Simulation summary

In experiments on unstrained GaN (wurtzite, P63mc), the band gap is 3.5 eV. At the HISS level, wurtzite gallium nitride [P6_3mc] (+4.5% shear strain between [11-20] and [1-100]) shows a calculated energy gap of 3.91 eV.
At the HISS level, V2CuRuNi2Ga2 [C222] (remark: doubtful: it relaxed to a cell whose proportions differ from the given one's by over 8%) shows a calculated energy gap of 0.00 eV.